DFT results

r²SCAN predicts that wolframite-type MgMoO4 [P2/c] has a theoretical Eg (direct) of 2.931 eV. Experimentally, MgMoO4 (C2/m) has an optical gap of 4.97 eV (the energy at which the edge's Urbach tails converge, from 100 to 500 K, by optical absorption, on a single crystal).
HSE06 predicts that cadmium diphosphide [Pna21] (at 1 GPa) has a theoretical Eg (direct) of 2.486 eV and a direction-averaged hole mass mh (harmonic mean) of 0.550 m_0. When CdP2 (P43212) at ambient pressure is measured, the band gap is 2.02 eV (single crystal, 293 K).
DD-r²SCANH+SOC gives AlNaS2 [R-3m] a theoretical Eg (direct) of 2.671 eV.
LDA predicts that CsTaAs2O8 [C2/m] has a theoretical Eg (direct) of 3.021 eV.
HSE06@PBE predicts that In5Ga3Se8 [P3m1] (+1% uniaxial strain along [11-20]) has a theoretical Eg (direct) of 1.026 eV.
HSE06 gives Mg2CdZnTe4 [I-42m] (-1% biaxial strain in the (001) plane) a theoretical Eg (direct) of 2.424 eV, an E_strained − E_unstrained of 1.157 meV/atom and an average in-plane normal stress (+ tensile, − compressive) of -0.465 GPa.
HSE06+D3(BJ) gives SnTi2Hf2S10 [C2/m] (at 4 GPa) a theoretical Eg (direct) of 1.095 eV.
PBEsol predicts that Zn3Cd3SSe5 [Cm] has a theoretical Eg (direct) of 0.870 eV.
HISS gives InAlNi2Ta2 [P-4m2] (on the lattice of Ta2Pt2AlIn) a theoretical Eg (direct) of 0.380 eV.
HSE06 predicts that Zn3Mg3S5Se [P1] (-1.2% uniaxial strain along [100]) has a theoretical Eg (direct) of 3.686 eV, an E_strained − E_unstrained of 0.721 meV/atom and a uniaxial stress (tension positive) of -0.816 GPa.
evGW0@r²SCAN gives MgCa5Te5S [Cm] a theoretical Eg (direct) of 3.619 eV.
HSE06 predicts that PbGe4O9 [C2] (+2.4% uniaxial strain along [100]) has a theoretical Eg (direct) of 5.379 eV.
HSE06 predicts that BiMoN3 [Ama2] (-1% uniaxial strain along [100]) has a theoretical Eg (direct) of 2.047 eV, an E_strained − E_unstrained of 1.190 meV/atom and a uniaxial stress (tension positive) of -2.111 GPa.
r²SCAN+D3(BJ) predicts that TlLi2Cl5 [I4mm] has a theoretical Eg (direct) of 2.610 eV.
r²SCAN+D3(BJ)-ATM gives ZnSrGe2O6 [R-3] a theoretical Eg (direct) of 3.753 eV.
RS-DDH gives Hg2Cs2Br2I3Cl [Pm] (-1.6% uniaxial strain along [001]) a theoretical Eg (direct) of 4.039 eV.
mBJ gives NbTaLa2O8 [P2] (+2.25% shear strain between [100] and [010]) a theoretical Eg (direct) of 4.418 eV.
HSEsol predicts that CoNaRb2H6 [P-3m1] has a theoretical Eg (direct) of 4.092 eV.
r²SCAN gives Al8Ga2P4Sb5As [C2] (-1% biaxial strain in the (001) plane) a theoretical Eg (direct) of 1.058 eV.
PBE0-1/3 predicts that C4H7BrINTe2 [Cc] (-1% uniaxial strain along [001]) has a theoretical Eg (direct) of 4.047 eV.
HSE06 gives Al4Ga2P3Sb3 [P-4m2] (-3.6% biaxial strain in the (001) plane, other dimensions held) a theoretical Eg (direct) of 1.129 eV, a direction-averaged hole mass mh (harmonic mean) of 0.229 m_0, an E_strained − E_unstrained of 35.16 meV/atom and an average in-plane normal stress (+ tensile, − compressive) of -6.692 GPa.
HSE06 predicts that Zn3Hg3S4Se2 [P3m1] has a theoretical Eg (direct) of 0.731 eV.
PBEsol predicts that trirutile lithium hexafluorotitanate (at 6 GPa) has a theoretical Eg (direct) of 4.564 eV.
HSE06 predicts that Mg7S5Se2 [R-3m] has a theoretical Eg (direct) of 3.844 eV.